Calculated properties

[r2SCAN+U] LiNiF4 (Cmc21): maximum local magnetic moment = 0.92 Bohr magnetons, magnetization = 0.00 T, energy by which FM order is favored over the best competing order = -5.7 meV per magnetic atom
[r2SCAN+rVV10] LaOI2 (C2/m, No. 12): mean atomic volume = 30 Å³ per atom
[r2SCAN+rVV10] LuKCl4 (P2/c, No. 13): net spin moment = 0.0 μB per atom
[HSE06] cinnabar-type HgSe (P3121): calculated band gap E_g = 1.4 eV; vs experiment: HgSe (F-43m): band gap 0.0 eV (zero-gap material)
[PBE] NiCs2Cl4 (I4/mmm, No. 139): net spin moment = 0.0 μB per atom
[r2SCAN linear response, Monte Carlo] V2RaF6 (P63/mmc, No. 194), transition: Néel: AFM transition temperature T_N from linear-response J_ij = 162 K
[r2SCAN] Hf3Nb2Si3 (P63/mcm): mass density = 9.59 g/cc, energy of cohesion = 6.56 eV per atom, density of states at the Fermi level = 0.54 per eV per atom
[r2SCAN] Bi2O2S (I4/mmm, No. 139): net spin moment = 0.0 μB per atom
[PBE] LiMgAuGe (F-43m): mean atomic volume = 17 Å³ per atom
[PBE] Ba3Ti3O10 (P4/mmm): mass density = 5.58 g/cc, E_compound − E_competing phases = 124 meV per atom, energy of cohesion = 6.08 eV per atom
[PBEsol] RuV3Sc2 (R-3m, No. 166): mean atomic volume = 16 Å³ per atom
[r2SCAN+U] Cr3WO5N (P1): maximum local magnetic moment = 2.44 Bohr magnetons, magnetization = 0.00 T, energy by which FM order is favored over the best competing order = -46 meV per magnetic atom
[r2SCAN] Al3PdNi (P3m1, No. 156): heat of formation = -0.7 eV per atom
[HSE06] M'-TaYO4 (P2/c, No. 13): mean atomic volume = 12 Å³ per atom; vs experiment: volume 12.25 Å³/atom (diffraction)
[HSE06] stephanite (Ag5SbS4): calculated band gap E_g = 1.6 eV; vs experiment: band gap 1.6 eV (stephanite)
[r2SCAN+U+rVV10] MnMoO4 (I41/a): heat of formation = -2.0 eV per atom; vs experiment: MnMoO4 (C2/m): formation enthalpy -284.8 kcal/mol (298 K, solution calorimetry)
[r2SCAN] Ga4ZnCoLu (Pmm2, No. 25): heat of formation = -0.4 eV per atom
[r2SCAN] CuTl2BrF3 (Aea2, No. 41): mean atomic volume = 21 Å³ per atom
[r2SCAN] MnRbCl3 (Pm-3m, No. 221): mass density = 3.22 g/cc, E_compound − E_competing phases = -13 meV per atom, energy of cohesion = 3.50 eV per atom; vs experiment: MnRbCl3 (hexagonal, hexagonal BaTiO3 type, P63/mmc): density 3.107 g/cm³ (X-ray density)
[r2SCAN+D4] LuO2H (Pnma, No. 62): heat of formation = -2.9 eV per atom
[r2SCAN+rVV10] RuAgF7 (P21/m, No. 11): maximum local magnetic moment = 1.55 Bohr magnetons, magnetization = 0.00 T, energy by which FM order is favored over the best competing order = -47 meV per magnetic atom
[r2SCAN] GdPb3 (Pm-3m): calculated band gap E_g = 0.0 eV
[r2SCAN+U] CrFe4Ra3O12 (C2, No. 5): mass density = 5.54 g/cc, E_compound − E_competing phases = 14 meV per atom
[PBE] Al2PbO4 (P63, No. 173): heat of formation = -2.4 eV per atom